When TaAl3 (I4/mmm) is measured, the density is 7.02 g/cm³ (298 K) and the cohesive energy is 4.79 eV per atom (DO22, derived from heat of formation). r2SCAN meta-GGA predicts that D022 tantalum trialuminide (I4/mmm) has a ρ of 6.95 g/cc, a decomposition energy ΔEd (compound minus competing phases) of -119 meV atom⁻¹, a cohesive energy of the solid of 5.05 eV/atom and a density of states at the Fermi energy of 0.16 per eV per atom.

HSE06 hybrid DFT predicts that orthorhombic HgZn2BeO4 (Pmn2_1) has a mean atomic volume of 11.4 A^3/atom.

RPA on RPBE's orbitals, for r2SCAN's lowest face predicts that VNiPt (Imm2) has a RPA surface energy of 2.36 J m-2.

In experiments on MgSn(BO3)2 (R-3), the volume is 9.55 Å³/atom (diffraction). r2SCAN meta-GGA predicts that dolomite-type MgSn(BO3)2 has a mean atomic volume of 9.6 A^3/atom.